First-principles data

We ran GLLB-SC on ordered Ba0.5Sr0.5HfO3 (P4/mmm, no. 123) (uniaxial strain ε = +1% along [110]) (remark: doubtful) and found that its hole mass (harmonic mean over directions) is 1.516 m_e.
We ran HSE06 on Sc2In3AlN6 (Pm, no. 6) (uniaxial strain ε = -2% along [100]) and found that its theoretical band gap is 2.86 eV.
We ran PET-OMat-S (machine-learned potential) on MnPtSb (P-43m, no. 215) and found that its transverse speed of sound in a polycrystal is 1.594 km/s and its elastic Debye temperature is 195.4 K.
We ran GW (G₀W₀@LDA) on rhombohedral BaTiO3 and found that its theoretical smallest direct gap is 4.335 eV. In the lab, BaTiO3 (tetragonal, P4mm) shows a smallest direct gap of 3.13 eV (single crystal, 298 K, from k^2 extrapolation, optical absorption edge).
We ran PBE0@PBE on La5YO9 (P3m1, no. 156) (biaxial ε∥ = +2.4%, (0001) plane) and found that its theoretical band gap is 6.33 eV.
When GdPd9Tl2 (R-3m, no. 166) is calculated with PBE+U, the largest spin moment on one atom is 6.890 μB.
When HgZnSSe (Pmm2) is calculated with SevenNet-0 (machine-learned potential), the lowest optical phonon at the zone centre (negative if imaginary) is 37.26 cm⁻¹.
When cubic CsGeBr3 (Pm-3m) is calculated with PBEsol, the hole mass (harmonic mean over directions) is 0.031 m_e.
We ran GLLB-SC on BiSbSeTe2 (C2/m, no. 12) (biaxial ε∥ = +0.8%, (100) plane) and found that its theoretical band gap is 0.30 eV.
When ordered Hg0.25Zn0.75S0.875Se0.125 (P3m1, no. 156) is calculated with Stillinger-Weber (force field), the elastic constant C44 is 23.93 GPa.
When Sn5Si3 (P-43m) is calculated with HSE06, the theoretical smallest direct gap is 0.341 eV.
We ran PET-OMat-S (machine-learned potential) on hcp Hf (P63/mmc, no. 194) (remark: without LO-TO splitting) and found that its top optical phonon is 97 cm⁻¹.
When fcc Ti is calculated with revPBE, the bulk modulus is 102 GPa. Experimentally, Ti (P63/mmc) has a bulk modulus of 105 GPa.
We ran SevenNet-0 (machine-learned potential) on PdZnPb2O6 (R3, no. 146) and found that its elastic constant C44 is 37.45 GPa, its Poisson's ratio (Hill average) is 0.341, its longitudinal speed of sound in a polycrystal is 4.212 km/s, its transverse speed of sound in a polycrystal is 2.070 km/s and its elastic Debye temperature is 293.8 K.
When ordered Mg0.25Zn0.75O (P3m1, no. 156) is calculated with PBEsol, the energy of formation is -1.79 eV per atom.
When GaSiGe2 (P1) (P1 order with 62% unlike pairs) is calculated with MACE-MPA-0 (machine-learned potential), the shear modulus (Hill average) is 16.89 GPa, the Young's modulus (Hill average) is 46.03 GPa, the highest zone-centre vibration of the computed cell is 261.2 cm⁻¹ and the energy relative to the P2 order is -10.28 meV/atom.
When ordered Zr0.25Ti0.75N (R-3m, no. 166) (biaxial ε∥ = -1.6%, (0001) plane) is calculated with PBEsol, the volume is 9.7 Å³ per atom.
When ordered Ge2.5Si0.5N4 (I-4, no. 82) is calculated with PBE, the mean electron mass is 0.25 electron masses.
When Li2SrGeS4 (I-42m, no. 121) (biaxial ε∥ = -1.6%, (001) plane) is calculated with PBE+D3, the theoretical band gap is 2.14 eV. As measured, unstrained Li2SrGeS4 (I-42m) has an optical gap of 3.75 eV (at an unstated temperature, from the absorption edge).
When PbHgTe2 (R-3m) is calculated with PBE, the energy of formation is -0.28 eV per atom.
When orthorhombic SnS (Pnma, no. 62) is calculated with rev-vdW-DF2, the volume is 24.6 Å³ per atom. Measurements on it find a volume of 24.31 Å³/atom (diffraction).
When ordered K0.5Rb0.5Au (Fm-3m, no. 225) (biaxial ε∥ = -0.8%, (001) plane) is calculated with PBEsol+D3, the volume is 28.0 Å³ per atom.
We ran optB86b-vdW on CoNiAl2 (P4/mmm, no. 123) (with the lattice vectors of CoPtAl2) and found that its density of states within about 0.2 eV of the Fermi level is 0.479 states/eV per atom, its mean Fermi velocity is 4.708 10⁵ m/s, its spin polarisation near the Fermi level is 14.32 % and its largest spin moment on one atom is 0.609 μB.
When diamond (C) is calculated with AIREBO (force field) (remark: doubtful: it includes the strain energy of another functional's geometry), the energy relative to the P63/mmc structure is -3.35 meV/atom.
When TiCl4 (P2/c) (on the lattice of HfCl4) is calculated with rev-vdW-DF2, the theoretical smallest direct gap is 2.394 eV.
When RuCo2NiSi8 (R3m, no. 160) (under 7.5 GPa pressure) is calculated with PET-OMAD-S (machine-learned potential), the volume is 12.6 Å³ per atom.
When WSe3 (P4/nmm) is calculated with LDA, the density of states within about 0.2 eV of the Fermi level is 0.338 states/eV per atom.
We ran PBE+D3(BJ) on ZrS2 (P-3m1) and found that its lowest optical phonon at the zone centre (negative if imaginary) is 157.4 cm⁻¹.
We ran r2SCAN on ordered GaP0.5Sb0.5 (R3m, no. 160) ((0001) biaxial strain, ε∥ = -3%, ε⊥ = 0) and found that its mean distance to the nearest neighbour is 2.396 Å, its shortest distance from Ga to its first shell of neighbours is 2.329 Å and its longest distance from Ga to its first shell of neighbours is 2.619 Å.
We ran rigid-ion Morse (force field) on Ba2TiSnO6 (P4/mmm, no. 123) (biaxial ε∥ = +1.5%, (001) plane) and found that its energy relative to the unstrained cell is 4.698 meV/atom and its mean in-plane stress, positive in tension is 3.641 GPa.
We ran PBE on Y (R-3m, no. 166) (under 6 GPa pressure) and found that its theoretical band gap is 0.00 eV. In the lab, Y (α, P63/mmc) at ambient pressure shows a band gap of 0 eV (a metal, no gap).
When ordered Zr0.5Ti0.5O2 (I-4m2, no. 119) (biaxial ε∥ = +2%, (001) plane) is calculated with HSE06, the theoretical smallest direct gap is 3.790 eV. In experiments on unstrained Zr0.5Ti0.5O2 (alloy, Pbcn), the band gap is 3.65 eV (diffuse reflectance at room temperature).